Calculated properties

KNaTe in Pnma | DFT (PBEsol) | volume: 33.0 Å³/atom; vs experiment: volume 33.78 Å³/atom (diffraction)
trigonal YHfZr₃AlN₂ in P3m1, #156, 10 GPa | DFT (PBEsol) | volume: 16.2 Å³/atom
Sn2STe in Pm | DFT (PBEsol) | volume: 29.0 Å³/atom
orthorhombic SnGe in F222, #22 | SevenNet-l3i5 (machine-learned potential) | volume: 24.0 Å³/atom